Computed values

Within GGA-PBEsol, PbMgSSe (P4/mmm) is found to have a shear modulus (Hill average) of 34.60 GPa, a Young's modulus (Hill average) of 87.08 GPa, an elastic constant C11 of 101.5 GPa, an elastic constant C12 of 56.13 GPa, an elastic constant C13 of 19.46 GPa and an elastic constant C33 of 147.6 GPa.
Within GFN1-xTB (tight binding), Ga2Al2SbAs3 (R3m) ((11-20) biaxial strain, ε = +3%) is found to have an energy relative to the unstrained cell of 14.23 meV/atom and a mean in-plane stress, positive in tension of 3.162 GPa.
Pb3S2Se (Immm) (-1.5% strain applied along the [100] axis) was studied in GGA-PBEsol, where its lattice constant a equals 4.155 Å, its lattice constant b equals 5.981 Å, its lattice constant c equals 12.78 Å, its density equals 7.997 g/cm³, its mean distance to the nearest neighbour equals 2.948 Å and its shortest distance from Pb to its first shell of neighbours equals 2.934 Å.
A freestanding sheet of InGaSeTe (biaxial strain ε∥ = -1.2%) was studied in PBE0@PBE (remark: doubtful), where its ionization potential equals 5.43 eV.
BaZn2Si2 (Imm2) was studied in PET-MAD-S 1.6 (machine-learned potential), where its bulk modulus equals 59 GPa.
CaCdBr4 (C2/m) (keeping the CaCdCl4 lattice) was studied in PET-OMat-S+D3(BJ) (machine-learned potential), where its shear modulus (Hill average) equals 15.13 GPa and its Young's modulus (Hill average) equals 40.90 GPa.
Within PET-OMAD-S+D3(BJ) (machine-learned potential), BiSb3Se6 (R3m) (remark: without LO-TO splitting) is found to have a highest zone-center phonon of 211 cm-1.
Within PET-OMAD-S (machine-learned potential), In2Ga3AlP6 (Cm) (at 6 GPa) is found to have a volume of 18.6 Å³/atom.
SnWO5 (Pmn21) was studied in PET-OMat-S (machine-learned potential) (remark: doubtful; without LO-TO splitting), where its highest zone-center phonon equals 930 cm-1.
Within SevenNet-l3i5 (machine-learned potential), CaCuSnO4 (I4mm) is found to have a volume of 12.1 Å³/atom.
Within PBE0@PBE, greenockite (CdS) is found to have a calculated band gap of 2.68 eV. Measurements on it find a band gap of 2.4 eV (greenockite).
ZnTiH6 (Imma) was studied in PET-OMat-S (machine-learned potential) (remark: doubtful: it relaxed to a cell whose proportions differ from the given one's by over 8%; without LO-TO splitting), where its highest zone-center phonon equals 1606 cm-1.
Within GGA-PBE, Zr2Co2BiSb (R3m) (remark: doubtful) is found to have a hole mass (harmonic mean over directions) of 0.912 m_e.
Ni (Fm-3m) was studied in r²SCAN, where its density of states within about 0.2 eV of the Fermi level equals 1.321 states/eV per atom, its mean Fermi velocity equals 3.338 10⁵ m/s, its spin polarisation near the Fermi level equals -77.88 %, its largest spin moment on one atom equals 0.736 μB, its Drude plasma energy (mean over directions) equals 7.577 eV and its resistivity times mean free path, ρλ (mean over directions) equals 4.565 10⁻¹⁶ Ω m². Experiment gives Ni (Fm-3m) an ordered moment of 0.6 μB (for Ni, reduced to saturation at 0 K) and a plasma energy of 4.88 eV (Drude fit by eye to infrared optical constants). Experiment gives Ni (Fm-3m) a product of resistivity and mean free path of 18.3 10⁻¹⁶ Ω m² (film, 295 K, by Fuchs' model, Fuchs-Sondheimer fit of resistivity against thickness).
Within r²SCAN, wurtzite CdO is found to have a volume of 16.5 Å³/atom. Experiment gives CdO (Fm-3m) a volume of 12.95 Å³/atom (diffraction).
Within GGA-PBE, CsRbCd2F6 (Fm-3m) (-2% strain applied along the [111] axis) is found to have an energy relative to the unstrained cell of 1.370 meV/atom and a uniaxial stress, positive in tension of -1.034 GPa.
Within LDA, ordered Sc0.6In0.4N (Immm) (5 GPa) is found to have a longest distance from N to its first shell of neighbours of 2.283 Å and a change in volume of -2.220 %.
Co2Cr3NiO8 (R-3m) was studied in PBE+U, where its lattice constant a equals 5.970 Å and its lattice constant c equals 14.47 Å.
Within GGA-PBEsol, β-LiGaO2 is found to have a lowest optical phonon at the zone centre (negative if imaginary) of 123.3 cm⁻¹, a mean electronic relative permittivity of 3.330 and a long-wavelength refractive index (mean over directions) of 1.825. Experimentally, LiGaO2 (Pna21) has an electronic permittivity of 3.03 (along a, by spectroscopic ellipsometry) and a refractive index of 1.804 (single crystal, at 410 nm, greatest principal value, x and z indices not resolved).
Within PBE+U, BaTi2FeF11 (I4/m) is found to have a calculated gap between filled and empty bands at the mesh's k-points, which can be wider than the band gap (0 if under 0.1 eV) of 0.00 eV.
CrVS4 (P-6m2) ((0001) biaxial strain, ε = -1.5%) was studied in LDA (VWN), where its magnetic moment equals 0.00 μB/atom.
Within GGA-PBE, Sr3MgNb2O9 (P-3m1) (keeping the Ba3MgNb2O9 lattice) (remark: without LO-TO splitting) is found to have a highest zone-center phonon of 764 cm-1.
ordered W0.5Mo0.5Al5 (P312) (+1% strain applied along the [11-20] axis) was studied in GGA-PBEsol, where its density of states within about 0.4 eV of the Fermi level equals 0.193 states/eV per atom, its energy relative to the unstrained cell equals 0.964 meV/atom and its uniaxial stress, positive in tension equals 2.130 GPa.
Within r²SCAN, InGa2P3 (Imm2) is found to have a formation energy of -0.46 eV/atom.
A freestanding sheet of MoSSe (in-plane uniaxial ε = +0.5%, ⊥ shortest lattice translation) was studied in GFN1-xTB (tight binding), where its energy relative to the unstrained cell equals 0.189 meV/atom and its uniaxial stress, positive in tension equals 0.373 N/m.
Within GGA-PBEsol, ordered Nb0.5Ta0.5 (Cmmm) is found to have a volume of 17.6 Å³/atom.
Within GFN1-xTB (tight binding), ordered Zr0.25Ti0.75O2 (Cm) ((100) biaxial strain, ε = +0.8%) is found to have a hole mass (harmonic mean over directions) of 3.345 m_e, an energy relative to the unstrained cell of 0.767 meV/atom and a mean in-plane stress, positive in tension of 1.343 GPa.
Within PET-OMat-S (machine-learned potential), alpha-cristobalite SiO2 (P41212) (at 6 GPa) is found to have a lowest optical phonon at the zone centre (negative if imaginary) of 74.99 cm⁻¹.
KCsClI (P4/mmm) (2 GPa) was studied in PET-MAD-S 1.6+D3(BJ) (machine-learned potential), where its volume equals 40.4 Å³/atom.
Within GGA-PBEsol, LuNbO4 (P-4m2) (keeping the ScNbO4 lattice) is found to have a lowest optical phonon at the zone centre (negative if imaginary) of -149.9 cm⁻¹ and a mean electronic relative permittivity of 6.617.
hcp Nb (P63/mmc) was studied in PET-OMat-S (machine-learned potential) (remark: without LO-TO splitting), where its highest zone-center phonon equals 237 cm-1.
tetrataenite (NiFe) (Cmmm symmetry prior to relaxation) was studied in PW91, where its density of states within about 0.2 eV of the Fermi level equals 0.636 states/eV per atom, its mean Fermi velocity equals 4.677 10⁵ m/s, its spin polarisation near the Fermi level equals -41.42 % and its largest spin moment on one atom equals 2.655 μB. When Fe0.5Ni0.5 (alloy, Fm-3m) is measured, the ordered moment is 2.54 μB (single crystal, for Fe, 300 K, disordered, neutron scattering).